Computed values

With Boltzmann equation in r2SCAN, we obtain for indium tungsten oxide (In6WO12) (R-3) a ratio of coherence conductivity κc to total lattice thermal conductivity κL at 300 K (BTE with the r2SCAN functional) of 19.10 %, a ratio of κL in the most conductive direction to that in the least conductive at 300 K (Boltzmann transport, r²SCAN) of 1.25, a lowest directional κL at 300 K (r2SCAN, phonon BTE) of 3.24 W/mK, a r2SCAN BTE mode-averaged phonon linewidth normalized by frequency at 300 K of 3.97 %, a κl,avg (300 K, phonon BTE, r2SCAN) of 3.51 W/mK and a r2SCAN orientationally averaged lattice thermal conductivity κ_lat for 20 nm grains at 300 K of 1.89 W/mK. With Boltzmann equation in r2SCAN, we obtain for Ba3SiO5 (I4/mcm) a ratio of coherence conductivity κc to total lattice thermal conductivity κL at 300 K (BTE with the r2SCAN functional) of 28.11 %, a ratio of κL in the most conductive direction to that in the least conductive at 300 K (Boltzmann transport, r²SCAN) of 1.11, a lowest directional κL at 300 K (r2SCAN) of 1.32 W/mK, a r2SCAN BTE mode-averaged phonon linewidth normalized by frequency at 300 K of 6.18 % and a κl,avg (300 K, phonon BTE, r2SCAN) of 1.42 W/mK. Calculations on α-V2Mg2O7 (P21/c) with Boltzmann equation in r2SCAN yield a ratio of coherence conductivity κc to total lattice thermal conductivity κL at 300 K (BTE with the r2SCAN functional) of 8.93 %, a ratio of κL in the most conductive direction to that in the least conductive at 300 K (Boltzmann transport, r²SCAN) of 1.21, a lowest directional κL at 300 K (r2SCAN, phonon BTE) of 6.12 W/mK, a mode-averaged phonon linewidth normalized by frequency at 300 K with the r2SCAN meta-GGA of 1.4 % and a κl,avg (300 K, phonon BTE, r2SCAN) of 6.94 W/mK. Calculations on gallium aluminum nitride (GaAl2N3) (Cm) with Boltzmann equation in r2SCAN yield a ratio of coherence conductivity κc to total lattice thermal conductivity κL at 300 K (BTE with the r2SCAN functional) of 0.00 %, a ratio of κL in the most conductive direction to that in the least conductive at 300 K (Boltzmann transport, r²SCAN) of 1.47, a lowest directional κL at 300 K (r2SCAN, phonon BTE) of 105.80 W/mK, a mode-averaged phonon linewidth normalized by frequency at 300 K with the r2SCAN meta-GGA of 0.3 % and an average lattice thermal conductivity at 300 K (r2SCAN) of 129.2 W/mK. With Boltzmann equation in r2SCAN, we obtain for calcium indium oxide (CaIn2O4) (Fd-3m) a ratio of coherence conductivity κc to total lattice thermal conductivity κL at 300 K (BTE with the r2SCAN functional) of 3.96 %, a ratio of κL in the most conductive direction to that in the least conductive at 300 K (Boltzmann transport, r²SCAN) of 1.00, a lowest directional κL at 300 K (r2SCAN) of 14.7 W/mK, a r2SCAN BTE mode-averaged phonon linewidth normalized by frequency at 300 K of 1.55 % and a κl,avg (300 K, phonon BTE, r2SCAN) of 14.68 W/mK. Calculations on B4C (Cm) with Boltzmann equation in r2SCAN yield a ratio of coherence conductivity κc to total lattice thermal conductivity κL at 300 K (BTE with the r2SCAN functional) of 0.21 %, a ratio of κL in the most conductive direction to that in the least conductive at 300 K (Boltzmann transport, r²SCAN) of 1.16, a lowest directional κL at 300 K (r2SCAN, phonon BTE) of 144.21 W/mK, a r2SCAN BTE mode-averaged phonon linewidth normalized by frequency at 300 K of 0.18 % and an average lattice thermal conductivity at 300 K (r2SCAN) of 154.91 W/mK. In the lab, B4C (rhombohedral, R-3m) shows a thermal conductivity of 28 W/(m K) (ceramic, 293 K). With Boltzmann equation in r2SCAN+rVV10, we obtain for barium strontium magnesium phosphide (BaSrMgP2) (Cmc21) a ratio of coherence conductivity κc to total lattice thermal conductivity κL at 300 K (BTE with the r2SCAN functional) of 4.03 %, a ratio of κL in the most conductive direction to that in the least conductive at 300 K (Boltzmann transport, r²SCAN) of 2.35, a lowest directional κL at 300 K (r2SCAN, phonon BTE) of 1.67 W/mK, a r2SCAN BTE mode-averaged phonon linewidth normalized by frequency at 300 K of 1.66 % and an average lattice thermal conductivity at 300 K (r2SCAN+rVV10) of 2.83 W/mK. With Boltzmann equation in r2SCAN+rVV10, we obtain for stannite Cu2CdSiTe4 (I-42m) a ratio of coherence conductivity κc to total lattice thermal conductivity κL at 300 K (BTE with the r2SCAN functional) of 2.00 %, a ratio of κL in the most conductive direction to that in the least conductive at 300 K (Boltzmann transport, r²SCAN) of 1.27, a lowest directional κL at 300 K (r2SCAN, phonon BTE) of 4.28 W/mK, a r2SCAN BTE mode-averaged phonon linewidth normalized by frequency at 300 K of 1.60 % and an average lattice thermal conductivity at 300 K (r2SCAN+rVV10) of 5.04 W/mK. With Boltzmann equation in r2SCAN, we obtain for orthorhombic ZrCaO3 a ratio of coherence conductivity κc to total lattice thermal conductivity κL at 300 K (BTE with the r2SCAN functional) of 15.44 %, a ratio of κL in the most conductive direction to that in the least conductive at 300 K (Boltzmann transport, r²SCAN) of 1.17, a lowest directional κL at 300 K (r2SCAN, phonon BTE) of 3.96 W/mK, a r2SCAN BTE mode-averaged phonon linewidth normalized by frequency at 300 K of 2.85 % and an average lattice thermal conductivity at 300 K (r2SCAN) of 4.34 W/mK. Experimentally, it has a thermal conductivity of 4.6 W/(m K) (commercial dielectric ceramic grade). With Boltzmann equation in r2SCAN, we obtain for lithium strontium antimonide (LiSrSb) (Pnma) a ratio of coherence conductivity κc to total lattice thermal conductivity κL at 300 K (BTE with the r2SCAN functional) of 4.00 %, a ratio of κL in the most conductive direction to that in the least conductive at 300 K (Boltzmann transport, r²SCAN) of 1.66, a lowest directional κL at 300 K (r2SCAN, phonon BTE) of 2.37 W/mK, a r2SCAN BTE mode-averaged phonon linewidth normalized by frequency at 300 K of 2.10 % and a κl,avg (300 K, phonon BTE, r2SCAN) of 3.03 W/mK. Calculations on Ga2Cu2TeS3 (C2) with Boltzmann equation in r2SCAN yield a ratio of coherence conductivity κc to total lattice thermal conductivity κL at 300 K (BTE with the r2SCAN functional) of 1.47 %, a ratio of κL in the most conductive direction to that in the least conductive at 300 K (Boltzmann transport, r²SCAN) of 1.24, a lowest directional κL at 300 K (r2SCAN, phonon BTE) of 6.93 W/mK, a r2SCAN BTE mode-averaged phonon linewidth normalized by frequency at 300 K of 2.68 % and an average lattice thermal conductivity at 300 K (r2SCAN) of 7.9 W/mK. With Boltzmann equation in r2SCAN, we obtain for SnZnAg2TeS3 (Cm) a ratio of coherence conductivity κc to total lattice thermal conductivity κL at 300 K (BTE with the r2SCAN functional) of 12.38 %, a ratio of κL in the most conductive direction to that in the least conductive at 300 K (Boltzmann transport, r²SCAN) of 1.64, a lowest directional κL at 300 K (r2SCAN, phonon BTE) of 0.68 W/mK, a mode-averaged phonon linewidth normalized by frequency at 300 K with the r2SCAN meta-GGA of 4.9 % and a κl,avg (300 K, phonon BTE, r2SCAN) of 0.91 W/mK. With Boltzmann equation in r2SCAN, we obtain for Al2AsP (P-4m2) a ratio of coherence conductivity κc to total lattice thermal conductivity κL at 300 K (BTE with the r2SCAN functional) of 0.06 %, a ratio of κL in the most conductive direction to that in the least conductive at 300 K (Boltzmann transport, r²SCAN) of 1.28, a lowest directional κL at 300 K (r2SCAN, phonon BTE) of 53.99 W/mK, a r2SCAN BTE mode-averaged phonon linewidth normalized by frequency at 300 K of 0.34 % and an average lattice thermal conductivity at 300 K (r2SCAN) of 64.2 W/mK. With Boltzmann equation in r2SCAN, we obtain for yttrium indium nitride (Y3InN2) (P63/mmc) a ratio of coherence conductivity κc to total lattice thermal conductivity κL at 300 K (BTE with the r2SCAN functional) of 2.36 % and a mode-averaged phonon linewidth normalized by frequency at 300 K with the r2SCAN meta-GGA of 2.1 %. With Boltzmann equation in r2SCAN, we obtain for YAG (Y3Al5O12) (Ia-3d) a ratio of coherence conductivity κc to total lattice thermal conductivity κL at 300 K (BTE with the r2SCAN functional) of 11.00 %, a ratio of κL in the most conductive direction to that in the least conductive at 300 K (Boltzmann transport, r²SCAN) of 1.00, a lowest directional κL at 300 K (r2SCAN, phonon BTE) of 9.63 W/mK, a r2SCAN BTE mode-averaged phonon linewidth normalized by frequency at 300 K of 1.30 % and an average lattice thermal conductivity at 300 K (r2SCAN) of 9.6 W/mK. When it is measured, the thermal conductivity is 11 W/(m K) (garnet, approximate value). Calculations on CuPt-ordered AlGaAs2 with Boltzmann equation in r2SCAN yield a ratio of coherence conductivity κc to total lattice thermal conductivity κL at 300 K (BTE with the r2SCAN functional) of 0.16 %, a ratio of κL in the most conductive direction to that in the least conductive at 300 K (Boltzmann transport, r²SCAN) of 1.18, a lowest directional κL at 300 K (r2SCAN, phonon BTE) of 39.25 W/mK, a r2SCAN BTE mode-averaged phonon linewidth normalized by frequency at 300 K of 0.31 % and an average lattice thermal conductivity at 300 K (r2SCAN) of 43.9 W/mK. In the lab, Al0.5Ga0.5As (alloy, F-43m) shows a thermal conductivity of 11 W/(m K) (alloy). With Boltzmann equation in r2SCAN, we obtain for arsenopyrite-type RuSbTe (P21/c) a ratio of coherence conductivity κc to total lattice thermal conductivity κL at 300 K (BTE with the r2SCAN functional) of 0.60 %, a ratio of κL in the most conductive direction to that in the least conductive at 300 K (Boltzmann transport, r²SCAN) of 1.12, a lowest directional κL at 300 K (r2SCAN, phonon BTE) of 16.41 W/mK, a r2SCAN BTE mode-averaged phonon linewidth normalized by frequency at 300 K of 0.24 % and an average lattice thermal conductivity at 300 K (r2SCAN) of 17.56 W/mK. Calculations on olivine-type ZnLu2S4 with Boltzmann equation in r2SCAN yield a ratio of coherence conductivity κc to total lattice thermal conductivity κL at 300 K (BTE with the r2SCAN functional) of 3.55 %, a ratio of κL in the most conductive direction to that in the least conductive at 300 K (Boltzmann transport, r²SCAN) of 1.37, a lowest directional κL at 300 K (r2SCAN, phonon BTE) of 3.82 W/mK, a r2SCAN BTE mode-averaged phonon linewidth normalized by frequency at 300 K of 1.96 % and an average lattice thermal conductivity at 300 K (r2SCAN) of 4.71 W/mK. With Boltzmann equation in r2SCAN, we obtain for double perovskite ScCa2SbO6 a ratio of coherence conductivity κc to total lattice thermal conductivity κL at 300 K (BTE with the r2SCAN functional) of 7.75 %, a ratio of κL in the most conductive direction to that in the least conductive at 300 K (Boltzmann transport, r²SCAN) of 1.11, a lowest directional κL at 300 K (r2SCAN, phonon BTE) of 6.68 W/mK, a mode-averaged phonon linewidth normalized by frequency at 300 K with the r2SCAN meta-GGA of 1.8 % and an average lattice thermal conductivity at 300 K (r2SCAN) of 6.93 W/mK. With Boltzmann equation in r2SCAN, we obtain for Zn2SeS (P-4m2) a ratio of coherence conductivity κc to total lattice thermal conductivity κL at 300 K (BTE with the r2SCAN functional) of 0.40 %, a ratio of κL in the most conductive direction to that in the least conductive at 300 K (Boltzmann transport, r²SCAN) of 1.14, a lowest directional κL at 300 K (r2SCAN, phonon BTE) of 17.57 W/mK, a r2SCAN BTE mode-averaged phonon linewidth normalized by frequency at 300 K of 1.35 % and a κl,avg (300 K, phonon BTE, r2SCAN) of 19.21 W/mK. Calculations on cadmium zinc sulfide (Cd3ZnS4) (P-43m) with Boltzmann equation in r2SCAN yield a ratio of coherence conductivity κc to total lattice thermal conductivity κL at 300 K (BTE with the r2SCAN functional) of 1.36 %, a ratio of κL in the most conductive direction to that in the least conductive at 300 K (Boltzmann transport, r²SCAN) of 1.00, a lowest directional κL at 300 K (r2SCAN, phonon BTE) of 10.59 W/mK, a mode-averaged phonon linewidth normalized by frequency at 300 K with the r2SCAN meta-GGA of 0.8 % and a κl,avg (300 K, phonon BTE, r2SCAN) of 10.59 W/mK. Calculations on AlSiO3 (P-31m) with Boltzmann equation in r2SCAN yield a ratio of coherence conductivity κc to total lattice thermal conductivity κL at 300 K (BTE with the r2SCAN functional) of 1.02 %, a κph anisotropy (most conductive over least conductive direction) at T = 300 K in r2SCAN of 1.5, a lowest directional κL at 300 K (r2SCAN) of 45.59 W/mK, a mode-averaged phonon linewidth normalized by frequency at 300 K with the r2SCAN meta-GGA of 0.5 % and a κl,avg (300 K, phonon BTE, r2SCAN) of 60.93 W/mK. Calculations on ZrFeSbO6 (P312) with Boltzmann equation in r2SCAN yield a ratio of coherence conductivity κc to total lattice thermal conductivity κL at 300 K (BTE with the r2SCAN functional) of 2.80 % and a r2SCAN BTE mode-averaged phonon linewidth normalized by frequency at 300 K of 1.59 %. Calculations on cadmium phosphide (CdP2) (I4122) with Boltzmann equation in r2SCAN+rVV10 yield a ratio of coherence conductivity κc to total lattice thermal conductivity κL at 300 K (BTE with the r2SCAN functional) of 1.30 %, a ratio of κL in the most conductive direction to that in the least conductive at 300 K (Boltzmann transport, r²SCAN) of 1.67, a lowest directional κL at 300 K (r2SCAN, phonon BTE) of 4.54 W/mK, a r2SCAN BTE mode-averaged phonon linewidth normalized by frequency at 300 K of 1.52 % and a κl,avg (300 K, phonon BTE, r2SCAN) of 5.56 W/mK. As measured, CdP2 (P43212) has a thermal conductivity of 15 W/(m K) (single crystal, 300 K). Calculations on barium cadmium arsenide (Ba2CdAs2) (Cmc21) with Boltzmann equation in r2SCAN+rVV10 yield a ratio of coherence conductivity κc to total lattice thermal conductivity κL at 300 K (BTE with the r2SCAN functional) of 6.00 %, a ratio of κL in the most conductive direction to that in the least conductive at 300 K (Boltzmann transport, r²SCAN) of 2.06, a lowest directional κL at 300 K (r2SCAN, phonon BTE) of 1.03 W/mK, a r2SCAN BTE mode-averaged phonon linewidth normalized by frequency at 300 K of 2.30 % and an average lattice thermal conductivity at 300 K (r2SCAN+rVV10) of 1.55 W/mK. With Boltzmann equation in r2SCAN+rVV10, we obtain for lanthanum indium sulfide (LaIn3S6) (P21/m) a ratio of coherence conductivity κc to total lattice thermal conductivity κL at 300 K (BTE with the r2SCAN functional) of 18.28 %, a ratio of κL in the most conductive direction to that in the least conductive at 300 K (Boltzmann transport, r²SCAN) of 1.99, a lowest directional κL at 300 K (r2SCAN, phonon BTE) of 1.06 W/mK, a r2SCAN BTE mode-averaged phonon linewidth normalized by frequency at 300 K of 3.65 % and an average lattice thermal conductivity at 300 K (r2SCAN+rVV10) of 1.55 W/mK. With Boltzmann equation in r2SCAN+rVV10, we obtain for indium gallium antimonide (In3GaSb4) (P-43m) a ratio of coherence conductivity κc to total lattice thermal conductivity κL at 300 K (BTE with the r2SCAN functional) of 0.94 %, a ratio of κL in the most conductive direction to that in the least conductive at 300 K (Boltzmann transport, r²SCAN) of 1.00, a lowest directional κL at 300 K (r2SCAN, phonon BTE) of 11.83 W/mK, a r2SCAN BTE mode-averaged phonon linewidth normalized by frequency at 300 K of 0.83 % and an average lattice thermal conductivity at 300 K (r2SCAN+rVV10) of 11.8 W/mK. With Boltzmann equation in r2SCAN, we obtain for ZnSrAsF (P4/nmm) a ratio of coherence conductivity κc to total lattice thermal conductivity κL at 300 K (BTE with the r2SCAN functional) of 4.00 %, a ratio of κL in the most conductive direction to that in the least conductive at 300 K (Boltzmann transport, r²SCAN) of 1.63, a lowest directional κL at 300 K (r2SCAN, phonon BTE) of 2.99 W/mK, a r2SCAN BTE mode-averaged phonon linewidth normalized by frequency at 300 K of 2.20 %, a κl,avg (300 K, phonon BTE, r2SCAN) of 4.24 W/mK and a r2SCAN orientationally averaged lattice thermal conductivity κ_lat for 20 nm grains at 300 K of 2.08 W/mK. Calculations on barium hafnium oxide (Ba3Hf2O7) (I4/mmm) with Boltzmann equation in r2SCAN+rVV10 yield a ratio of coherence conductivity κc to total lattice thermal conductivity κL at 300 K (BTE with the r2SCAN functional) of 9.34 %, a ratio of κL in the most conductive direction to that in the least conductive at 300 K (Boltzmann transport, r²SCAN) of 1.89, a lowest directional κL at 300 K (r2SCAN, phonon BTE) of 2.75 W/mK, a r2SCAN BTE mode-averaged phonon linewidth normalized by frequency at 300 K of 2.72 % and an average lattice thermal conductivity at 300 K (r2SCAN+rVV10) of 4.39 W/mK. With Boltzmann equation in r2SCAN, we obtain for intermetallic RbSn (I41/acd) a ratio of coherence conductivity κc to total lattice thermal conductivity κL at 300 K (BTE with the r2SCAN functional) of 33.80 %, a ratio of κL in the most conductive direction to that in the least conductive at 300 K (Boltzmann transport, r²SCAN) of 1.04, a lowest directional κL at 300 K (r2SCAN, phonon BTE) of 0.28 W/mK, a r2SCAN BTE mode-averaged phonon linewidth normalized by frequency at 300 K of 4.45 % and a κl,avg (300 K, phonon BTE, r2SCAN) of 0.28 W/mK. Calculations on I-WCu2Se4 with Boltzmann equation in r2SCAN+rVV10 yield a ratio of coherence conductivity κc to total lattice thermal conductivity κL at 300 K (BTE with the r2SCAN functional) of 1.40 %, a ratio of κL in the most conductive direction to that in the least conductive at 300 K (Boltzmann transport, r²SCAN) of 4.75, a lowest directional κL at 300 K (r2SCAN, phonon BTE) of 1.32 W/mK, a r2SCAN BTE mode-averaged phonon linewidth normalized by frequency at 300 K of 1.07 % and an average lattice thermal conductivity at 300 K (r2SCAN+rVV10) of 4.6 W/mK. With Boltzmann equation in r2SCAN+rVV10, we obtain for thorium nitride (Th3N4) (R-3m) a ratio of coherence conductivity κc to total lattice thermal conductivity κL at 300 K (BTE with the r2SCAN functional) of 4.55 %, a ratio of κL in the most conductive direction to that in the least conductive at 300 K (Boltzmann transport, r²SCAN) of 1.31, a lowest directional κL at 300 K (r2SCAN, phonon BTE) of 5.27 W/mK, a r2SCAN BTE mode-averaged phonon linewidth normalized by frequency at 300 K of 2.80 % and an average lattice thermal conductivity at 300 K (r2SCAN+rVV10) of 6.37 W/mK.